DFT results

According to r2SCAN, Sc2CuAgSn2S6 in Cm (+2% [100] uniaxial strain, lateral dimensions fixed) (remark: without LO-TO splitting) has an ω_max(Γ) of 352 1/cm.

At the LDA level, intermetallic Sc4MgZn3Sn4 in Imm2 shows a DOS within ~0.4 eV of EF of 0.464 states/eV per atom.

According to HSE06, Al3PAs2 in P3m1 has a calculated energy band gap of 2.1 eV.

At the PET-MAD-S 1.6 (machine-learned potential) level, intermetallic TaMo2 in P4/nmm shows a cell volume per atom of 16 Å³ per atom.

At the r2SCAN level, Ca3SiO in Imma (-2.4% uniaxial strain along [010]) shows a cell volume per atom of 20 Å³ per atom. In the lab, unstrained Ca3SiO (Pnma) shows a volume of 20.98 Å³/atom (diffraction).

At the r2SCAN+D3(BJ)-ATM level, Y2CuAgSe4 in Cm shows an average high-frequency dielectric constant of 7.563 and a long-wavelength index of refraction (isotropic average) of 2.750.

According to PBEsol, intermetallic La2AuAg3 in Pmm2 has a DOS within ~0.2 eV of EF of 0.840 states/eV per atom, a Voigt–Reuss–Hill shear modulus of 20.30 GPa, a Hill-averaged Young's modulus of 55.43 GPa, a ν (Hill average) of 0.365, a speed of sound (longitudinal, polycrystalline) of 3.179 km/s and a polycrystalline shear wave velocity of 1.465 km/s.

At the PET-OMat-S (machine-learned potential) level, CoPdCu2In in P3m1 (remark: not the ground state) shows a C11 of 136.9 GPa, a C12 of 106.7 GPa, a C13 of 68.92 GPa, a C33 of 186.1 GPa and a C44 of 32.45 GPa.

At the HSE12 level, the tungsten titanium oxide WTiO4 in Imm2 (remark: without LO-TO splitting) shows an ω_max(Γ) of 849 1/cm.

At the PBEsol level, intermetallic Sc4Pd4AgAu3 in Imm2 shows an E_form of -0.8 eV atom⁻¹.

According to r2SCAN+SOC, Ar in P6_3/mmc (P = 3 GPa) has a calculated smallest direct gap of 9.869 eV. When Ar (Fm-3m) at ambient pressure is measured, the band gap is 14.2 eV (exciton series limit in absorption and reflection).

According to PBEsol, the lutetium copper oxide LuCuO2 in R-3m (+1% equibiaxial strain in (10-10)) (remark: without LO-TO splitting) has an ω_max(Γ) of 668 1/cm.